DFT-HSE06 predicts that In3AlP4 [#115] has a calculated E_gap of 1.89 eV. Experiment gives In3AlP4 (alloy, P63mc) a band gap of 2.05 eV (nanostructure, 300 K, cathodoluminescence).
DFT-r2SCAN predicts that Ru4BeSi3 [#139] has a total magnetic moment per atom of 0.00 μB per atom.
DFT-r2SCAN gives the (110) surface of Mn3Si4 [I4/mmm] an E_vac − EF of 4.39 eV.
r²SCAN+rVV10 predicts that In2S [#166] has a ΔEf of -0.39 eV/atom.
r²SCAN+rVV10 gives La2Mg5Ag3 [Cmc21] a total magnetic moment per atom of 0.00 μB per atom.
DFT-r2SCAN predicts that a neutral vacant iridium site (VIr) in Ca3Ir [#62] (Ir-rich) has a formation energy of 1.45 eV.
DFT-r2SCAN gives MgTeO4 [#13] an electron Fröhlich coupling constant α of 1.50, a large electron polaron binding energy of 114.5 meV, a large-polaron mass m_pol (electrons) of 0.518 mₑ, a Fröhlich coupling constant for holes of 5.40, a binding energy of the large hole polaron of 440.0 meV and a high-frequency dielectric constant ε∞ used in the polaron model of 3.60.
r²SCAN+rVV10 gives Hg8Cd3MnTe12 [#1] a ΔEf of -0.28 eV/atom.
DFT-r2SCAN gives Cu10Hg3Zn2Ge5S20 [C2] an elastic shear modulus of 32 GPa and a modulus of elasticity in tension of 85 GPa.
the study of a defect (r²SCAN, against HSE06's band edges) predicts that interstitial Mg in zinc-blende GaN [F-43m] has a defect formation energy at mid-gap under the most favorable growth conditions of 2.86 eV and an interstitial formation energy at mid-gap (elemental reference) of 2.19 eV.
the study of a defect in HSE06 (with r²SCAN's lattice and size correction) predicts that gallium-site tantalum (TaGa) in Ga27As26N [#1] has a donor ionisation energy EC − ED calculated with HSE06 of 0.43 eV, a HSE06 defect acceptor level above the VBM of 0.83 eV and a HSE06 depth of the defect's deepest level from the nearer band edge of 0.43 eV.
r²SCAN+DMFT at 600 K with a fixed double counting, paramagnetic predicts that Fe3Pt4Ag [#123] (double counting: fixed, kelvin: 600) has an energy gap from paramagnetic DMFT of 0.0 eV.
DFT-r2SCAN gives Ba7CuRu16O48 [#8] a volumetric mass density of 5.28 g cm⁻³, an energy above the lowest-energy combination of other phases of 27 meV per atom and an atomization energy per atom of 5.10 eV/atom.
DFT-HSE06 predicts that Sr2ZnO3 [#15] has a calculated E_gap of 4.18 eV.
DFT-r2SCAN predicts that an interstitial carbon atom (C_i) in FeGa [#166] has an E_bind (single C interstitial) of -2.54 eV, an excess volume of the cell with one added C atom over the pristine cell of 8.6 Å³ and a change in total magnetic moment of the cell on adding one C atom of -0.02 Bohr magnetons.
r²SCAN+rVV10 gives SrCu2Al3 [Cmcm] a volumetric mass density of 4.51 g cm⁻³, an energy above the lowest-energy combination of other phases of -4 meV per atom, an atomization energy per atom of 3.91 eV/atom and a Fermi-level density of states of 0.19 per eV per atom.
r²SCAN+rVV10 gives Hg2Cd2ZnTe5 [I-4m2] a volumetric mass density of 6.61 g cm⁻³, an energy above the lowest-energy combination of other phases of 11 meV per atom and an atomization energy per atom of 2.18 eV/atom.
DFT-r2SCAN predicts that the (01-14) facet of Sc3AgGa2 [#164] has an E_surf of 1.29 J m⁻².
DFT-r2SCAN gives Mg7Au2In [#12] a volumetric mass density of 5.60 g cm⁻³, an energy above the lowest-energy combination of other phases of 31 meV per atom, an atomization energy per atom of 2.46 eV/atom and a Fermi-level density of states of 0.30 per eV per atom.
DFT-r2SCAN predicts that the (111) surface of Nb4Ni2C [Fd-3m] (no spin) has an E_surf of 2.61 J m⁻².
DFT-r2SCAN gives UZr2N3 [#12] (remark: 100% if the elements aren't told apart) a Wulff area fraction of the main facet family of 66 %.
HSE06+D3 gives HgCd3Te4 [#121] a cell volume per atom of 33.5 Å³/atom.
r²SCAN+rVV10 predicts that TaW7Se16 [P-6m2] has a ΔEf of -0.65 eV/atom.
DFT-r2SCAN predicts that Al32B [#221] (no spin) has a ΔEf of 0.04 eV/atom.
r²SCAN+U gives Ge2VO6 [#15] a maximum local moment m_max of 0.80 Bohr magnetons, a volume magnetization μ0M of 0.10 T and an energy gain of the FM state over the most stable alternative spin configuration of 1 meV per magnetic atom.
G0W0@r²SCAN predicts that chalcopyrite ZnSnAs2 (start: r²SCAN) has a smallest vertical quasi-particle gap at the G₀W₀ level with an r²SCAN reference of 0.67 eV and an energy difference between the lowest direct and fundamental quasiparticle gaps (G₀W₀, r²SCAN starting point) of 0.00 eV. Experimentally, it has a band gap of 0.73 eV (chalcopyrite, 300 K).
DFT-HSE06 gives K2Ti2O5 [#12] a calculated smallest direct band-gap energy Eg,dir of 5.06 eV.
DFT-r2SCAN gives FeCo5Ga4 [R-3m] a calculated E_gap of 0.00 eV.
DFT-r2SCAN predicts that the (11-1) facet of LaCuTeS [#14] has an ionization potential of 4.74 eV.
DFT (LDA) gives the (001) facet of ScNbP [#62] an E_vac − EF of 3.83 eV.
r²SCAN+DMFT at 600 K with a fixed double counting, paramagnetic predicts that TaCoIr [#194] (double counting: fixed, kelvin: 600) has an energy gap from paramagnetic DMFT of 0.0 eV, a DMFT quasiparticle mass enhancement m*/mb of 1.21, a DMFT electronic specific heat coefficient per formula unit of 5.5 mJ/(mol K²), a largest dynamically screened local magnetic moment along a single axis in the paramagnetic phase (DMFT) of 0.17 Bohr magnetons and a highest DMFT-calculated instantaneous local moment along the quantization axis of 1.38 Bohr magnetons.
DFT-r2SCAN gives Zr4MoZn3 [#123] a total magnetic moment per atom of 0.00 μB per atom.